DFT results

At the HISS level, TiMnRhGe (F-43m) shows a lowest optical phonon at the zone centre (negative if imaginary) of 226.3 cm⁻¹.
According to r2SCAN, K2NaSbO4 (I-4) has a lowest optical phonon at the zone centre (negative if imaginary) of 41.65 cm⁻¹.
At the LDA level, SrCa2SSe2 (Immm) (ε_biax = -1.2% in the (001) plane) shows a lowest optical phonon at the zone centre (negative if imaginary) of 109.4 cm⁻¹.
According to HISS+SOC, TaSnSSe3 (P3m1) has a calculated band gap of 0.00 eV.
According to LDA, NiZnAs (F-43m) has a formation energy of -0.25 eV/atom.
According to SCAN, Ba2AuSb (Amm2) (remark: doubtful: it includes the strain energy of another functional's geometry) has an energy relative to the Fm-3m structure of 53.14 meV/atom.
At the r2SCAN level, HfRu2TiO8 (Cmm2) shows a density of states within about 0.4 eV of the Fermi level of 0.473 states/eV per atom, a shear modulus (Hill average) of 99.71 GPa, a Young's modulus (Hill average) of 265.1 GPa, a Poisson's ratio (Hill average) of 0.329, a longitudinal speed of sound in a polycrystal of 7.462 km/s and a transverse speed of sound in a polycrystal of 3.766 km/s.
At the PET-OMAD-S (machine-learned potential) level, CuCd2AlS4 (I-4) shows a shear modulus (Hill average) of 23.79 GPa, a Young's modulus (Hill average) of 64.30 GPa, an elastic constant C11 of 92.64 GPa, an elastic constant C12 of 63.83 GPa, an elastic constant C13 of 62.29 GPa and an elastic constant C33 of 87.35 GPa.
At the PET-OMat-S (machine-learned potential) level, Cs2NbF4 (I4/mmm) shows a bulk modulus of 31 GPa.
At the PBEsol level, SrPt2B2C (I4/mmm) shows a resistivity times mean free path, ρλ (in the basal plane) of 28.80 10⁻¹⁶ Ω m², a resistivity times mean free path, ρλ (along c) of 21.21 10⁻¹⁶ Ω m², a Poisson's ratio (Hill average) of 0.314, a longitudinal speed of sound in a polycrystal of 5.198 km/s, a transverse speed of sound in a polycrystal of 2.705 km/s and an elastic Debye temperature of 381.2 K.
According to PBEsol, Zr4GaSiC2 (P-6m2) has a density of 6.240 g/cm³, a mean distance to the nearest neighbour of 2.434 Å, a lattice constant a of 3.295 Å, a lattice constant c of 13.78 Å and a mean distance from the Si site to its 12 nearest neighbours of 3.066 Å.
According to sX-LDA, In2AlGaSe4 (P1) (-0.8% biaxial strain in the (001) plane) has a calculated band gap of 0.40 eV.
At the r2SCAN+D3(BJ) level, AuH4WNS4 (I-4) shows a formation energy of -0.45 eV/atom.
At the DD-PBE0 level, BN (P-6m2) (+1.5% uniaxial strain along [0001]) shows a calculated smallest direct gap of 6.728 eV. Experimentally, BN (hexagonal layered, P63/mmc) has a smallest direct gap of 6.36 eV (film, 300 K, photocurrent excitation spectroscopy).
At the PBEsol level, barium nickel trioxide (P63mc) (uniaxially strained by +3% along [11-20], zero transverse strain) shows an energy relative to the unstrained cell of 5.318 meV/atom and a uniaxial stress, positive in tension of 4.181 GPa.
According to rVV10, In2Al3PAs4 (I-4m2) (applied [001]–[100] shear of +1.2%) has a calculated band gap of 0.85 eV.
According to HSE06, germanium disulphide (I-42d) (ε_biax = -1.2% in the (110) plane) has a strain normal to the (110) plane of 1.139 %.
According to r2SCAN, NbPt2 (Immm) (-0.8% biaxial strain in the (001) plane) has a density of states within about 0.2 eV of the Fermi level of 0.502 states/eV per atom, a mean Fermi velocity of 6.614 10⁵ m/s, an energy relative to the unstrained cell of 3.050 meV/atom and a mean in-plane stress, positive in tension of -3.993 GPa.
At the r2SCAN+D3(BJ) level, LaHfNO2 (I212121) shows a formation energy of -3.16 eV/atom.
At the r2SCAN+D3(BJ) level, FrNa2AsS4 (I-42m) (remark: without LO-TO splitting) shows a highest zone-center phonon frequency of 407 cm-1.
According to PBEsol, MgZn2S2Se (P3m1) (-0.5% biaxial strain in the (0001) plane) has a lowest optical phonon at the zone centre (negative if imaginary) of 48.93 cm⁻¹, a mean lattice thermal conductivity at 300 K of 13.07 W/(m K), a lattice thermal conductivity across the c axis at 300 K of 14.54 W/(m K), a lattice thermal conductivity along the c axis at 300 K of 10.12 W/(m K) and a mean lattice thermal conductivity at 300 K with a single isotope of each element of 13.72 W/(m K).
According to r2SCAN, Ge3O4 (Pbam) has a volume of 12.9 Å³/atom.
At the HSEsol level, Nb4Rh4Ga2BiSb (I-4) (at the lattice parameters of Nb4Co4Ga2BiSb) shows a lowest optical phonon at the zone centre (negative if imaginary) of 119.9 cm⁻¹.
According to rev-vdW-DF2, 2H-tungsten(IV) sulfide (ε_biax = -0.75% in the (0001) plane) has a calculated band gap of 0.98 eV. Measurements on unstrained WS2 (layer-type, P63/mmc) find a band gap of 1.35 eV.